Simulation summary

We ran r²SCAN on ZrCrGe (P-62m) and found that its net magnetization is 0.7 μ_B/atom. When Ba3Sc2O5Te (P4/mmm) is calculated with r2SCAN shifted to the HSE06 gap, the RI at 589 nm (polarization ⊥ c) is 2.27 and the refractive index nc at 589 nm is 2.33. When Pt2ZrAl (P63/mmc) is calculated with r²SCAN, the ΔHf is -1.2 eV atom⁻¹. We ran r²SCAN on La2CoRuSi2 (P-4m2) and found that its CIELAB lightness L* is 74, its CIELAB a* (+ red, − green) is -1, its color parameter b* is 3 and its chroma C* is 3. We ran r²SCAN on W3Rh5 (Cmmm) and found that its nearest-neighbour W–Rh distance is 2.70 Å and its Rh–Rh nearest-neighbor distance is 2.72 Å. When gold oxychloride (R-3) is calculated with r²SCAN, the avg. Bader vol. (Au) is 18.5 Å3, the avg. Bader vol. (O) is 11.7 Å3 and the avg. Bader vol. (Cl) is 27.6 Å3. We ran r²SCAN on Ag3TaS4 (Pmn21) and found that its average volume per atom is 23 Å3/atom. In experiments on Na4SnSe4 (tetragonal), the density is 3.61 g/cm³ (single crystal, calculated from X-ray cell). When Na4SnSe4 (P-421c) is calculated with r2SCAN+rVV10, the energy above hull (E_hull) is 0.0 meV/atom, the cohesive energy is 3.17 eV atom⁻¹, the theoretical density is 3.68 g/cc and the formation energy with SOC is -1.083 eV atom⁻¹. When Y3MgAg3In2 (Amm2) is calculated with r²SCAN, the CIELAB lightness L* is 79, the CIELAB a* (+ red, − green) is 1, the color parameter b* is 4 and the chroma C* is 4. We ran r²SCAN on Ac2Mg6Si3 (P-62m) and found that its ΔHf is -0.4 eV atom⁻¹. When Sr4BiNTe (Cmcm) is calculated with r2SCAN shifted to the HSE06 gap + SOC, the calculated onset–gap separation (E_onset − E_gap) is 0.46 eV, the absorption threshold for vertical transitions at α = 10 μm⁻¹ is 2.29 eV, the optical absorption coefficient for vertical transitions at a wavelength of 589 nm is 8.3 per μm and the ideal solar cell efficiency for a 0.5 μm thick absorber with direct absorption only is 19.5 %. When Ba3Rh2Hg2 (C2/m) is calculated with r²SCAN, the CIELAB lightness L* is 75, the CIELAB a* (+ red, − green) is 0.00, the color parameter b* is 2 and the chroma C* is 2. When barium digermanide (P-3m1) is calculated with r²SCAN, the average net Bader charge per Ba atom is 1.21 e and the average net Bader charge per Ge atom is -0.60 e. In the lab, Er2Ti2O7 (Fd-3m) shows a bulk modulus of 220 GPa (cubic pyrochlore, powder, high-pressure XRD equation of state). We ran r²SCAN on Er2Ti2O7 (Fd-3m) and found that its bulk modulus B is 211 GPa. When the 121Sb Mössbauer spectrum of Cs3Ag3Sb2 (R-3m) is calculated with r2SCAN+rVV10, the Sb isomer shift relative to InSb is 0.86 mm/s, the antimony nuclear quadrupole coupling e²Qq is -2.20 mm/s, the electric field gradient (EFG) Vzz at antimony nuclei is 5.02 ×10²¹ V/m² and the ηQ(Sb) is 0.00. We ran r²SCAN on YScAg2 (Fm-3m) and found that its Im ε_inter at ħω = 3 eV is 5.6 and its Im ε_inter at ħω = 5 eV is 5.7. When Ba3GaN3 (P63/m) is calculated with r²SCAN, the avg. Bader vol. (Ba) is 28.7 Å3, the avg. Bader vol. (Ga) is 14.7 Å3 and the avg. Bader vol. (N) is 19.8 Å3. We ran r²SCAN on AmTa4O11 (P6322) and found that its Am 6d electron count per atom (filled states) is 0.9, its mean energy of the filled americium 6d states measured from the Fermi level is -6.68 eV, its Am 5f electron count per atom (filled states) is 6.7, its mean energy of the filled americium 5f states measured from the Fermi level is -0.47 eV, its Ta 5d electron count per atom (filled states) is 2.3 and its mean energy of the filled tantalum 5d states measured from the Fermi level is -7.62 eV. When CaAgSi (P-6m2) is calculated with r²SCAN, the position of the reflectivity dip is 500 nm and the dip reflectance is 47 %. We ran r2SCAN+rVV10 on Sr5Te4S (I4/mmm) and found that its energy offset between the first and second valence bands is 0.00 eV. We ran HSE06 on Rb3LaO3 (Imma) and found that its calculated Eg is 2.5 eV. We ran r2SCAN+rVV10 on Rb3Cu2Br2Cl5 (I4/mmm) and found that its average volume per atom is 26 Å3/atom. We ran r²SCAN on ZrMoSb4 (Cm) and found that its magnitude of e²qQ/h at the Mo site is 4.32 MHz and its highest pure quadrupole resonance frequency of molybdenum is 1.22 MHz. When ScRhO3 (Cmcm) is calculated with HSE06, the calculated lowest direct bandgap is 3.40 eV and the calculated band gap with SOC is 3.28 eV. We ran r2SCAN+rVV10 on Ce3MnBi5 (P63/mcm) and found that its Im ε_inter at ħω = 3 eV is 16 and its Im ε_inter at ħω = 5 eV is 8.7. We ran r²SCAN on Pd5Sb2 (C2/m) and found that its PDOS(EF) of palladium 4d orbitals per eV per atom of Pd is 0.30, its PDOS(EF) of antimony 5s orbitals per eV per atom of Sb is 0.078 and its PDOS(EF) of antimony 5p orbitals per eV per atom of Sb is 0.50. We ran r2SCAN+U on Sr4MgFe3O12 (Im-3m) and found that its shear modulus is 90.9 GPa, its tensile modulus is 225 GPa, its Poisson's coefficient ν is 0.23, its theoretical density is 5.32 g/cc, its bulk modulus B is 141 GPa and its AU is 0.04. When CaCoTeO6 (Cc) is calculated with r2SCAN+U, the saturation magnetization is 0.11 T. We ran r²SCAN on Mg2HfZn6 (Immm) and found that its ratio of absorption cross-section to particle volume for a small sphere suspended in water at wavelengths of 400 to 700 nm is 12 μm²/μm³ and its ratio of absorption cross-section to particle volume for a small sphere suspended in water at wavelengths of 700 to 1350 nm is 3.1 μm²/μm³. We ran r²SCAN on Li4AgCl5 (P3m1) and found that its energy above hull (E_hull) is 16 meV/atom, its cohesive energy is 3.34 eV atom⁻¹ and its theoretical density is 2.40 g/cc. We ran r2SCAN+U on PuGeF7 (P21) and found that its saturation magnetization is 0.45 T. When HoCuSi (P63/mmc) is calculated with r²SCAN, the density of states at the Fermi energy is 0.36 per eV per atom.